Simulation summary

compound	symmetry	theory	remark	result	experiment
AgZn2AlTe4	I-42m	HSE	-	theoretical smallest direct gap 2.01 eV	-
ScO2H	R-3m	r²SCAN	-	theoretical smallest direct gap 4.91 eV	-
Ba3ZrNb2O9	P6_3/mmc	HSE	-	theoretical smallest direct gap 1.63 eV	-
Na2AlBO4	I-4	HSE	-	theoretical smallest direct gap 6.69 eV	-
Sc2In4O9	P-3c1	HSE	-	theoretical smallest direct gap 4.14 eV	-
zinc-blende InP	F-43m	HSE	-	theoretical smallest direct gap 1.36 eV; density 4.70 g/cc	band gap = 1.3 eV (sphalerite), density = 4810 kg/m³ (zincblende, 298 K)
Sr3Ga2O6	R-3	r2SCAN0	-	theoretical smallest direct gap 5.58 eV; density 4.71 g/cc; ΔE vs. competing phases 45 meV per atom	-
KTaOCl4	C2	HSE	-	theoretical smallest direct gap 4.37 eV; theoretical band gap in the presence of spin-orbit coupling 4.27 eV	-
C18H10O3NSF5	P21	HSE06+D3	-	theoretical smallest direct gap 4.16 eV; density 1.71 g/cc; ΔE vs. competing phases 375 meV per atom	-
TbMoB4	Pbam	HSE	4f levels left out	theoretical smallest direct gap 0.59 eV; theoretical band gap in the presence of spin-orbit coupling 0.46 eV	-
Al2CS	P-4m2	r²SCAN	-	theoretical smallest direct gap 1.76 eV	-
Ga4As3P	P-43m	HSE	-	theoretical smallest direct gap 1.76 eV	Ga4As3P (alloy, F-43m): band gap = 1.72 eV (film, photoluminescence)
La4Ir6O19	I23	r²SCAN	-	theoretical smallest direct gap 0.26 eV	-
ZnAl4As4Se	R3m	HSE	-	theoretical smallest direct gap 2.48 eV	-
Ag3Hg2In3Te8	P-4	HSE	-	theoretical smallest direct gap 0.69 eV; theoretical band gap in the presence of spin-orbit coupling 0.44 eV	-
NaGdTi2O6	Pmn2_1	HSE	-	theoretical smallest direct gap 4.10 eV; density 5.58 g/cc; ΔE vs. competing phases 28 meV per atom	-